First-principles data

Formula  Symmetry  Case  Theory  Volume [Å^3/atom]  experimental value
PtSi  P63mc  -  PW91  20  PtSi (Pnma): volume = 14.79 Å³/atom (diffraction)
Ba2RuPbO6  P4/mmm  +1.2% uniaxial strain along [100]  SevenNet-0 (machine-learned potential)  15  -
O₁₀PTaV₂  No. 6  -  GGA-PBE  14  -
MoS₄Ti  No. 187  -  PBE+D3(BJ)  18  -
LaZn₂  No. 74  at 2 GPa  GGA-PBEsol  20  LaZn2 (Imma) at ambient pressure: volume = 23.00 Å³/atom (diffraction)
KCO2  Pbam  -  PET-OMat-S (machine-learned potential)  15  volume = 14.35 Å³/atom (diffraction)
Br₄K₂Pd  No. 123  -  GGA-PBE  36  volume = 33.79 Å³/atom (diffraction)
CGe₁₁  No. 156  -  r²SCAN  21  -
VTaCSi  R3m  -  r²SCAN  13  -
LuAgS2  I41/amd  +1.6% biaxial strain in the (100) plane  r²SCAN  21  -
Pb2HfTiO6  P4/mmm  started as Pmmm  GGA-PBEsol  13  -
Mg₃Na₂P₂S  No. 123  under biaxial strain of -0.8% in the (001) plane  SevenNet-0 (machine-learned potential)  19  -
CsF₇HfNi  No. 63  -  PBE+U  16  -
CdO₂Zn  No. 156  under biaxial strain of +2.4% in the (0001) plane  PET-OMAD-S (machine-learned potential)  14  -
β-N₄Sn₃  -  -  GGA-PBE  17  -
BaCaO₆Ti₂  No. 99  under biaxial strain of +1.5% in the (001) plane  MACE-MPA-0 (machine-learned potential)  13  -
Mo₃Nb₃W  No. 160  -  r²SCAN  17  -
S₃SeSnTi  No. 156  -  PET-OMat-S+D3(BJ) (machine-learned potential)  21  -
AgFeO₃Sr  No. 10  -  SevenNet-0 (machine-learned potential)  16  -
AuCuPdSn  No. 156  -  GGA-PBEsol  18  -
Ge₃Pd₄Si  No. 6  -  GGA-PBEsol  16  -
Heusler MgNi2In  Fm-3m  -0.75% biaxial strain in the (001) plane  optB88-vdW  15  -
Ag2TaNbO6  R3  -  SevenNet-0 (machine-learned potential)  13  -
Bi₃O₁₄PSi₂  No. 1  -  MACE-MPA-0 (machine-learned potential)  14  -